W3MoB8 (P3m1); PBE; formation energy -0.4 eV per atom
WTe2, scandium-for-tungsten substitution in a sheet, site fraction 1/12; PBE; calculated largest energy gap near the Fermi level 0.639 eV; calculated highest occupied to lowest unoccupied eigenvalue gap 0.000 eV
CoNiB2 (Amm2), (010) surface, 7.3 Å film; LDA; E_vac − EF 5.2 eV
SnIn2GeO6 (R3); PBE; atomic volume 14 Å³/atom
C11b WSi2(001), 15.6 Å thick film; PBE; density of electronic states g(E) within roughly 0.2 eV on either side of the Fermi level 0.355 states/eV per atom
TiCoBi (F-43m), (110) surface, 4.2 Å film; r2SCAN; electron affinity 4.0 eV
Ru2GaAl(110) (P4/mmm), 8.4 Å thick film; PBEsol; density of electronic states g(E) within roughly 0.2 eV on either side of the Fermi level 0.981 states/eV per atom
V2ZnAl(110) (P4/mmm), 9.1 Å thick film; PBEsol; E_surf 2.1 J/m^2
MgZnO2 (P3m1), (11-20) surface, 8.2 Å film; PBE; electron affinity 3.5 eV
CoPtSi2 (Pmc21), (010) surface, 11.8 Å film; PW91 (remark: doubtful: it includes the strain energy of another functional's geometry); E_surf 2.0 J/m^2
ZrTa2C3 (Immm); PBE; formation energy -0.8 eV per atom
RbSrCl3 (Cmcm); PBE; bulk elastic modulus 18 GPa
Sc2Ge2S5 (P-3m1); rev-vdW-DF2; calculated minimum direct band gap 0.945 eV
ZrPtSi2 (Pmc2_1); revPBE; density of electronic states g(E) within roughly 0.2 eV on either side of the Fermi level 0.501 states/eV per atom
galena (PbS) (Fm-3m), neutral S-on-Pb antisite, 32-atom cell, Pb-rich; PBEsol; E_f 4.0 eV
MgGeO3 (C2/m), (100) surface, 21.3 Å film; WC; valence band maximum below the vacuum level 6.5 eV
CaRuO3 (I4/mcm); HSE06; calculated band gap 0.0 eV [measured: CaRuO3 (Pnma): band gap = 0 eV (a metal, no gap)]
K4NaAgCl6 (Cmmm); PET-OMat-S (machine-learned potential) (remark: doubtful: the cell and its end members may not have kept one structure); excess enthalpy over a mechanical mixture of I4/mmm K2NaCl3 and I4/mmm K2AgCl3 -1.549 meV atom⁻¹
rutile TiO2 (P42/mnm); PBE (remark: doubtful: it includes the strain energy of another functional's geometry); formation energy -3.0 eV per atom [measured: formation enthalpy = -944 kJ/mol (rutile, 298 K)]
SrAl2Si2(11-20) (P-3m1), 8.4 Å thick film; PBE; mean nearest-neighbour (NN) spacing 2.619 Å; slab thickness d between the centres of the outermost atoms 6.578 Å; shortest interatomic distance 2.447 Å
NbMoReS6, neutral sulfur vacancy defect (next to 2 Mo and 1 Nb) in a sheet, 27-site supercell; r2SCAN; valence band maximum below the vacuum level 5.8 eV
RbLiO (P63/mmc), (11-20) surface, 3.4 Å film; LDA; valence band maximum below the vacuum level 2.1 eV
FeSe (P4/nmm), 2D form, 1L; rev-vdW-DF2 (remark: doubtful); formation energy -0.2 eV per atom
SiGe3O8 (P-4m2); PBE (remark: doubtful: the cell and its end members may not have kept one structure); excess enthalpy over a mechanical mixture of Fd-3m SiO2 and Fd-3m GeO2 6.527 meV atom⁻¹
Hf3ZrSe8, 2D form; revPBE; electron affinity 5.0 eV
Cs2SnBr2I4(110) (Imm2), 6.9 Å thick film; HSE06@PBE; electron affinity 4.8 eV
trigonal Cs3Sb2Br9, germanium-for-antimony substitution, site fraction 1/4; SevenNet-l3i5 (machine-learned potential); substitution energy E_sub 0.4 eV
YNiC2 (Amm2), palladium-for-nickel substitution, site fraction 1/8; r2SCAN; density of electronic states g(E) within roughly 0.4 eV on either side of the Fermi level 0.287 states/eV per atom
WMoS4 (Pmmn), sheet, 3 layers; LDA; calculated minimum direct band gap 1.532 eV [measured: bulk WMoS4 (alloy, P63/mmc): smallest direct gap = 1.85 eV (photoluminescence)]
Re2AlB2(110) (Cmmm), 11.7 Å thick film; LDA; density of electronic states g(E) within roughly 0.2 eV on either side of the Fermi level 0.497 states/eV per atom
zinc-blende GaP (F-43m); PBE; unit cell dimension a 5.501 Å [measured: a = 5.45 Å (300 K)]
MgZn3Si4N8 (P1); PET-OMat-S (machine-learned potential); formation energy -0.9 eV per atom